Crystal	Space group	System	measured	Theory	Result
monoclinic V₃Te₂Se₂	C2/m	no spin	-	DFT-PBEsol	unit cell dimension a 13.71 angstrom; unit cell dimension b 3.408 angstrom; length of lattice vector c 6.307 angstrom; calculated density 7.141 g/cm3; average nearest-neighbor distance 2.489 angstrom
monoclinic AsSe (arsenic monoselenide)	P2₁/c	-1% uniaxial strain along [010]	AsSe (P21/c): a = 6.73 Å (single crystal, single-crystal X-ray diffraction, on the paper's own axes); unstrained AsSe (monoclinic, P21/c): density = 4.811 g/cm³	r²SCAN+D3(BJ)	unit cell dimension a 6.756 angstrom; unit cell dimension b 13.71 angstrom; length of lattice vector c 10.05 angstrom; calculated density 4.792 g/cm3; average nearest-neighbor distance 2.385 angstrom; shortest As nearest-neighbour distance 2.380 angstrom
monoclinic ordered Cs₀.₇₅Rb₀.₂₅O₂	C2	-	-	DFT-PBEsol	unit cell dimension a 15.02 angstrom; unit cell dimension b 4.762 angstrom; length of lattice vector c 7.109 angstrom; calculated density 4.060 g/cm3; average nearest-neighbor distance 1.834 angstrom; β (conventional cell) 99.87 °
NbSnSe4	-	sheet	-	DFT-r2SCAN	unit cell dimension a 3.664 angstrom; unit cell dimension b 6.756 angstrom; average nearest-neighbor distance 2.631 angstrom; z_max − z_min of the atomic positions 3.102 angstrom; shortest Sn nearest-neighbour distance 2.723 angstrom; maximum first-shell Sn–neighbour separation r_max 2.773 angstrom
rhombohedral HgEu₃STe₃	R3m	+1% biaxial strain in the (11-20) plane	-	DFT-PBEsol	unit cell dimension a 4.358 angstrom; length of lattice vector c 43.63 angstrom; calculated density 7.509 g/cm3; average nearest-neighbor distance 3.037 angstrom; shortest Hg nearest-neighbour distance 3.039 angstrom; maximum first-shell Hg–neighbour separation r_max 3.155 angstrom
tetragonal Bi₂Ti₂MgHf	I4mm	-	-	DFT-r2SCAN	unit cell dimension a 4.319 angstrom; length of lattice vector c 14.44 angstrom; calculated density 8.831 g/cm3; average nearest-neighbor distance 2.969 angstrom
tetragonal MnNb₈	I4/mmm	-	-	DFT-r2SCAN	unit cell dimension a 9.765 angstrom; length of lattice vector c 3.239 angstrom; calculated density 8.583 g/cm3; average nearest-neighbor distance 2.757 angstrom
tetragonal Cu₉Mn₂Sb	P4/mmm	at 4.5 GPa	-	DFT-PBEsol	unit cell dimension a 3.728 angstrom; length of lattice vector c 10.67 angstrom; calculated density 8.999 g/cm3; average nearest-neighbor distance 2.537 angstrom; shortest Mn nearest-neighbour distance 2.512 angstrom; maximum first-shell Mn–neighbour separation r_max 2.636 angstrom